Computed values

With CHGNet 0.3.0 (machine-learned potential), we obtain for In3Rh4Sc (Pmmm) (+1.5% [010] uniaxial strain) a mean atomic volume of 17.1 Å³ per atom.
When LaIr2 (Fd-3m) is measured, the volume is 18.92 Å³/atom (diffraction). Calculations on LaIr2 (Fd-3m) with PBEsol yield a mean atomic volume of 18.6 Å³ per atom.
With PET-OMat-S (machine-learned potential), we obtain for Al2GaInN3P (Imm2) a mean atomic volume of 14.3 Å³ per atom.
With PET-OMat-S (machine-learned potential), we obtain for Pd8Hf (I4/mmm) a mean atomic volume of 15.7 Å³ per atom.